Computed values

B20 AlPt, under 3 GPa
functional: PBEsol
density of states N(E) averaged over approximately EF ± 0.2 eV: 0.161 states/eV per atom

NiAs-type AsTi
functional: WC+SOC
density of states N(E) averaged over approximately EF ± 0.2 eV: 0.823 states/eV per atom

IrRu2 (P-3m1)
functional: r2SCAN
density of states N(E) averaged over approximately EF ± 0.2 eV: 0.903 states/eV per atom
average Fermi velocity: 6.198 10⁵ m/s

D022 Al3Ti, -0.75% (001) biaxial strain
functional: PBEsol
density of states N(E) averaged over approximately EF ± 0.2 eV: 0.411 states/eV per atom
average Fermi velocity: 4.807 10⁵ m/s
direction-averaged Drude plasma frequency: 4.309 eV
ħω_p,ab: 4.439 eV
Drude plasma frequency for light polarized along c: 4.034 eV
⟨ρλ⟩ (orientational average): 14.33 10⁻¹⁶ Ω m²

MoSi2-type AlAu2
functional: PBEsol
density of states N(E) averaged over approximately EF ± 0.2 eV: 0.236 states/eV per atom
average Fermi velocity: 11.58 10⁵ m/s
G_VRH: 30.32 GPa
Young's modulus (Voigt–Reuss–Hill average): 85.38 GPa
single-crystal elastic constant C11: 165.2 GPa
single-crystal elastic constant C12: 144.1 GPa

AgAl3 (Cmmm), at the lattice parameters of CuAl3
functional: LDA
density of states N(E) averaged over approximately EF ± 0.2 eV: 0.333 states/eV per atom

Heusler InPd2Sc
functional: vdW-DF2
density of states N(E) averaged over approximately EF ± 0.2 eV: 0.591 states/eV per atom
average Fermi velocity: 5.909 10⁵ m/s

rock-salt ScSe (Fm-3m)
functional: PBEsol
density of states N(E) averaged over approximately EF ± 0.2 eV: 0.594 states/eV per atom
average Fermi velocity: 6.672 10⁵ m/s
G_VRH: 43.59 GPa
Young's modulus (Voigt–Reuss–Hill average): 112.8 GPa
single-crystal elastic constant C11: 224.2 GPa
single-crystal elastic constant C12: 25.11 GPa

rock-salt NbC (Fm-3m)
functional: PBE
density of states N(E) averaged over approximately EF ± 0.2 eV: 0.372 states/eV per atom
average Fermi velocity: 8.022 10⁵ m/s
G_VRH: 203.8 GPa
Young's modulus (Voigt–Reuss–Hill average): 499.0 GPa
single-crystal elastic constant C11: 663.4 GPa
single-crystal elastic constant C12: 121.2 GPa
observed: shear modulus = 167 GPa (average shear modulus), Young's modulus = 580 GPa, C11 = 620 GPa (rock salt, single crystal), C12 = 200 GPa (rock salt, single crystal)

B2 ScAg (Pm-3m), at 5 GPa
functional: PBEsol
density of states N(E) averaged over approximately EF ± 0.2 eV: 0.813 states/eV per atom
average Fermi velocity: 4.545 10⁵ m/s
direction-averaged Drude plasma frequency: 5.172 eV
⟨ρλ⟩ (orientational average): 9.710 10⁻¹⁶ Ω m²

NbRu2Al (Fm-3m)
functional: BLYP
density of states N(E) averaged over approximately EF ± 0.2 eV: 0.084 states/eV per atom

B2Co2La (I4/mmm)
functional: PBEsol+SOC
density of states N(E) averaged over approximately EF ± 0.2 eV: 0.431 states/eV per atom

AuGaY (P6_3/mmc)
functional: PBE
density of states N(E) averaged over approximately EF ± 0.2 eV: 0.480 states/eV per atom

B2 AgMg (Pm-3m)
functional: r2SCAN
density of states N(E) averaged over approximately EF ± 0.2 eV: 0.276 states/eV per atom
average Fermi velocity: 13.37 10⁵ m/s
G_VRH: 31.12 GPa
Young's modulus (Voigt–Reuss–Hill average): 81.35 GPa
single-crystal elastic constant C11: 87.95 GPa
single-crystal elastic constant C12: 61.43 GPa
observed: C11 = 83.8 GPa (single crystal, 300 K, ultrasonic pulse-echo), C12 = 56.4 GPa (at 300 K, by ultrasonic pulse-echo, on a single crystal)

L10 CuNi
functional: AM05
remark: doubtful
density of states N(E) averaged over approximately EF ± 0.2 eV: 1.130 states/eV per atom

WMoBSi (P3m1)
functional: PBEsol
density of states N(E) averaged over approximately EF ± 0.2 eV: 0.666 states/eV per atom
average Fermi velocity: 3.634 10⁵ m/s
direction-averaged Drude plasma frequency: 4.919 eV
ħω_p,ab: 4.723 eV
Drude plasma frequency for light polarized along c: 5.291 eV
⟨ρλ⟩ (orientational average): 9.131 10⁻¹⁶ Ω m²

alpha-W
functional: PBE
density of states N(E) averaged over approximately EF ± 0.2 eV: 0.458 states/eV per atom
average Fermi velocity: 8.016 10⁵ m/s
G_VRH: 149.2 GPa
Young's modulus (Voigt–Reuss–Hill average): 384.9 GPa
single-crystal elastic constant C11: 515.6 GPa
single-crystal elastic constant C12: 200.2 GPa
observed: shear modulus = 150 GPa (soft), Young's modulus = 411 GPa (isotropic), C11 = 502 GPa (single crystal, 298 K), C12 = 198 GPa (bcc)

NbP2 (P6/mmm)
functional: PBEsol
density of states N(E) averaged over approximately EF ± 0.2 eV: 0.693 states/eV per atom
average Fermi velocity: 6.393 10⁵ m/s
direction-averaged Drude plasma frequency: 8.688 eV
ħω_p,ab: 8.612 eV
Drude plasma frequency for light polarized along c: 8.837 eV
⟨ρλ⟩ (orientational average): 5.639 10⁻¹⁶ Ω m²

CsCl-type MoTa, at the lattice parameters of WMo
functional: PBEsol+SOC
density of states N(E) averaged over approximately EF ± 0.2 eV: 0.509 states/eV per atom

Al2Ge2Sr (P-3m1), at the lattice parameters of SrAl2Si2
functional: r2SCAN
density of states N(E) averaged over approximately EF ± 0.2 eV: 0.059 states/eV per atom

CMoW (Pmn2_1)
functional: LDA (VWN)
density of states N(E) averaged over approximately EF ± 0.2 eV: 0.532 states/eV per atom

omega-phase Ti, shear strain of +1.5% between the [11-20] and [0001] directions
functional: PBE
density of states N(E) averaged over approximately EF ± 0.2 eV: 0.972 states/eV per atom
average Fermi velocity: 2.148 10⁵ m/s
energy relative to the unstrained structure: 0.662 meV/atom
shear stress τ: 0.815 GPa

purple plague (Al2Au) (Fm-3m), under 5 GPa
functional: PBEsol
density of states N(E) averaged over approximately EF ± 0.2 eV: 0.298 states/eV per atom
average Fermi velocity: 10.92 10⁵ m/s
direction-averaged Drude plasma frequency: 7.697 eV
⟨ρλ⟩ (orientational average): 9.906 10⁻¹⁶ Ω m²

perovskite AlCTi3, -0.75% (001) biaxial strain
functional: r2SCAN
density of states N(E) averaged over approximately EF ± 0.2 eV: 0.555 states/eV per atom
direction-averaged Drude plasma frequency: 3.186 eV
ħω_p,ab: 3.132 eV
Drude plasma frequency for light polarized along c: 3.290 eV
⟨ρλ⟩ (orientational average): 16.19 10⁻¹⁶ Ω m²
basal-plane ρλ: 16.69 10⁻¹⁶ Ω m²

Ge-II
functional: PBEsol
density of states N(E) averaged over approximately EF ± 0.2 eV: 0.385 states/eV per atom
average Fermi velocity: 13.74 10⁵ m/s
G_VRH: 41.79 GPa
Young's modulus (Voigt–Reuss–Hill average): 106.7 GPa
energy relative to the lonsdaleite phase: 150.0 meV/atom
Voigt-Reuss-Hill Poisson ratio ν_VRH: 0.277
observed: Ge (Fd-3m): shear modulus = 54.5 GPa (isotropic aggregate from single-crystal elastic data), Young's modulus = 138 GPa; Ge (diamond, Fd-3m): Poisson's ratio = 0.27 (300 K)

α-MoB2 (P6/mmm), at 5 GPa
functional: PBE
density of states N(E) averaged over approximately EF ± 0.2 eV: 0.489 states/eV per atom
average Fermi velocity: 6.495 10⁵ m/s

In (I4/mmm), +1.5% biaxial strain in the (110) plane, other dimensions held
functional: PBE
density of states N(E) averaged over approximately EF ± 0.2 eV: 0.452 states/eV per atom
average Fermi velocity: 14.86 10⁵ m/s
direction-averaged Drude plasma frequency: 10.42 eV
⟨ρλ⟩ (orientational average): 7.229 10⁻¹⁶ Ω m²
⟨σ∥⟩ (tension positive): 1.112 GPa
observed: unstrained In (I4/mmm): plasma energy = 10.9 eV (unrestricted Drude plus two-Lorentz fit)

ζ′-Au5Sn
functional: PBE+rVV10L
density of states N(E) averaged over approximately EF ± 0.2 eV: 0.273 states/eV per atom

Ni3O (P6_322)
functional: r2SCAN
density of states N(E) averaged over approximately EF ± 0.2 eV: 0.865 states/eV per atom
spin polarisation near the Fermi level: -84.89 %
largest on-site spin moment: 0.960 Bohr magnetons

GeHf2 (I4/mcm), -0.75% (001) biaxial strain
functional: PBEsol
density of states N(E) averaged over approximately EF ± 0.2 eV: 0.389 states/eV per atom
direction-averaged Drude plasma frequency: 3.912 eV
ħω_p,ab: 3.005 eV
Drude plasma frequency for light polarized along c: 5.278 eV
⟨ρλ⟩ (orientational average): 17.06 10⁻¹⁶ Ω m²
basal-plane ρλ: 26.27 10⁻¹⁶ Ω m²

MoN2Ti (P6_3/mmc)
functional: PBE
density of states N(E) averaged over approximately EF ± 0.2 eV: 0.602 states/eV per atom

Al2TaTi (P4/mmm)
functional: PBEsol
density of states N(E) averaged over approximately EF ± 0.2 eV: 0.666 states/eV per atom
average Fermi velocity: 4.103 10⁵ m/s
G_VRH: 73.43 GPa
Young's modulus (Voigt–Reuss–Hill average): 187.9 GPa
single-crystal elastic constant C11: 287.4 GPa
single-crystal elastic constant C12: 52.40 GPa